First-principles data

When CuHfO3 (space group Pc) is calculated with r2SCAN, the largest atomic moment is 0.57 μB, the magnetisation is 0.00 T and the lead of parallel spins over the best other order is -69 meV per magnetic atom. We ran r2SCAN on cubic Cr3B7O13Br boracite and found that its largest atomic moment is 3.13 μB, its magnetisation is 0.00 T and its lead of parallel spins over the best other order is -21 meV per magnetic atom. When Cu3MgGe4O12 (space group Pmma) is calculated with r2SCAN+U, the largest atomic moment is 0.73 μB, the magnetisation is 0.00 T and the lead of parallel spins over the best other order is -14 meV per magnetic atom. We ran r2SCAN on Nb2CrC3 (space group I4/mmm) and found that its largest atomic moment is 2.20 μB, its magnetisation is 0.42 T, its size of the spin polarisation at Fermi level is 35 % and its lead of parallel spins over the best other order is 18.4 meV per magnetic atom. When Mn2VGa (space group Fm-3m) is calculated with r2SCAN, the largest atomic moment is 3.38 μB, the magnetisation is 0.93 T and the size of the spin polarisation at Fermi level is 5 %. Experimentally, it has an ordered moment of 1.28 μB (for Mn, with roughly 8% anti-site disorder, at 6 K, by neutron diffraction) and a saturation moment per atom of 0.45 μB (polycrystal, 5 K, SQUID VSM magnetisation). We ran r2SCAN+U+rVV10 on YFeAsO6 (space group P312) and found that its largest atomic moment is 1.79 μB, its magnetisation is 0.00 T and its lead of parallel spins over the best other order is -1 meV per magnetic atom. We ran r2SCAN on Fe3BeSi2 (space group P-3m1) and found that its largest atomic moment is 0.56 μB, its magnetisation is 0.19 T, its size of the spin polarisation at Fermi level is 64 % and its lead of parallel spins over the best other order is 14 meV per magnetic atom. We ran r2SCAN+U+rVV10 on KNa2ScAl2V8Si14O46 (space group P1) (remark: the magnetic order is undecided) and found that its largest atomic moment is 1.54 μB, its magnetisation is 0.04 T and its lead of parallel spins over the best other order is -7 meV per magnetic atom. We ran r2SCAN on Au2IrO3 (space group Pm) and found that its largest atomic moment is 0.41 μB, its magnetisation is 0.01 T and its size of the spin polarisation at Fermi level is 4 %. When BiTiSiO5 (space group P212121) is calculated with r2SCAN+U+rVV10 (remark: the magnetic order is undecided), the largest atomic moment is 0.67 μB, the magnetisation is 0.12 T and the lead of parallel spins over the best other order is 0.0 meV per magnetic atom. We ran r2SCAN on Th2V3Tc (space group R-3m) and found that its largest atomic moment is 1.64 μB, its magnetisation is 0.05 T, its size of the spin polarisation at Fermi level is 5 % and its lead of parallel spins over the best other order is -34 meV per magnetic atom. We ran r2SCAN+U on Sr2BiFeO6 (space group Cmc21) and found that its largest atomic moment is 2.31 μB, its magnetisation is 0.21 T and its lead of parallel spins over the best other order is 2 meV per magnetic atom. We ran r2SCAN+U on MgMn2MoO6 (space group R-3m) and found that its largest atomic moment is 3.12 μB, its magnetisation is 0.00 T and its lead of parallel spins over the best other order is -35 meV per magnetic atom. We ran r2SCAN+U on Fe21Ti9O40 (space group P1) and found that its largest atomic moment is 3.92 μB, its magnetisation is 0.09 T and its lead of parallel spins over the best other order is -44 meV per magnetic atom. When AuVSe3 (space group P21/m) is calculated with r2SCAN+rVV10 (remark: the magnetic order is undecided), the largest atomic moment is 1.31 μB, the magnetisation is 0.11 T, the size of the spin polarisation at Fermi level is 53 % and the lead of parallel spins over the best other order is 0.0 meV per magnetic atom. When FeCo2Zn (space group Fm-3m) is calculated with r2SCAN, the largest atomic moment is 2.89 μB, the magnetisation is 1.42 T, the size of the spin polarisation at Fermi level is 65 % and the lead of parallel spins over the best other order is 106 meV per magnetic atom. We ran r2SCAN+U on TiV5O8 (space group Cm) (remark: the magnetic order is undecided) and found that its largest atomic moment is 2.07 μB and its magnetisation is 0.08 T. When CuSnOF7 (space group P-1) is calculated with r2SCAN+rVV10, the largest atomic moment is 1.11 μB, the magnetisation is 0.00 T and the lead of parallel spins over the best other order is -20 meV per magnetic atom. We ran r2SCAN on CoRu2 (space group P-3m1) (remark: the magnetic order is undecided) and found that its largest atomic moment is 2.00 μB, its magnetisation is 0.55 T, its size of the spin polarisation at Fermi level is 34 % and its lead of parallel spins over the best other order is 0.0 meV per magnetic atom. When Fe2OCl4 (space group C2/m) is calculated with r2SCAN+U+rVV10, the largest atomic moment is 3.57 μB, the magnetisation is 0.00 T and the lead of parallel spins over the best other order is -201 meV per magnetic atom. When Cr8B (space group Cmcm) is calculated with r2SCAN, the largest atomic moment is 2.46 μB, the magnetisation is 0.00 T and the size of the spin polarisation at Fermi level is 0.00 %. We ran r2SCAN+rVV10 on FeS (space group R-3m) (remark: the magnetic order is undecided) and found that its largest atomic moment is 3.30 μB, its magnetisation is 0.00 T and its size of the spin polarisation at Fermi level is 0.00 %. In the lab, FeS (hexagonal) shows an ordered moment of 4 μB (for Fe, neutron diffraction). When Bi2MnHfS6 (space group P21/c) is calculated with r2SCAN+rVV10, the largest atomic moment is 4.30 μB, the magnetisation is 0.00 T and the lead of parallel spins over the best other order is -9 meV per magnetic atom. When MgNiF5 (space group C2/c) is calculated with r2SCAN (remark: the magnetic order is undecided), the largest atomic moment is 0.94 μB and the magnetisation is 0.15 T. We ran r2SCAN+rVV10 on BBi (space group C2/m) (remark: the magnetic order is undecided) and found that its largest atomic moment is 0.14 μB, its magnetisation is 0.01 T, its size of the spin polarisation at Fermi level is 2 % and its lead of parallel spins over the best other order is 0.0 meV per magnetic atom. We ran r2SCAN+rVV10 on Au2(O2)F6 (space group P21) (remark: the magnetic order is undecided) and found that its largest atomic moment is 0.58 μB and its magnetisation is 0.05 T. We ran r2SCAN on Al2IrO5 (space group P-3m1) (remark: the magnetic order is undecided) and found that its largest atomic moment is 0.50 μB, its magnetisation is 0.00 T, its size of the spin polarisation at Fermi level is 0.00 % and its lead of parallel spins over the best other order is 0.0 meV per magnetic atom. We ran r2SCAN on Na4Cu5O10 (space group C2/m) and found that its largest atomic moment is 0.09 μB, its magnetisation is 0.05 T, its size of the spin polarisation at Fermi level is 96 % and its lead of parallel spins over the best other order is 8 meV per magnetic atom. We ran r2SCAN on BaLa3O3 (space group Pm) and found that its largest atomic moment is 0.27 μB, its magnetisation is 0.01 T and its size of the spin polarisation at Fermi level is 11 %. When Ag2MnSe3S (space group P21/c) is calculated with r2SCAN+rVV10 (remark: the magnetic order is undecided), the largest atomic moment is 3.21 μB, the magnetisation is 0.24 T, the size of the spin polarisation at Fermi level is 9 % and the lead of parallel spins over the best other order is 0.0 meV per magnetic atom. When Ru2WO6 (space group Pbcn) is calculated with r2SCAN (remark: the magnetic order is undecided), the largest atomic moment is 0.88 μB, the magnetisation is 0.25 T, the size of the spin polarisation at Fermi level is 79 % and the lead of parallel spins over the best other order is 0.0 meV per magnetic atom. When ScMgNi5 (space group R-3m) is calculated with r2SCAN (remark: the magnetic order is undecided), the largest atomic moment is 0.44 μB and the size of the spin polarisation at Fermi level is 39 %.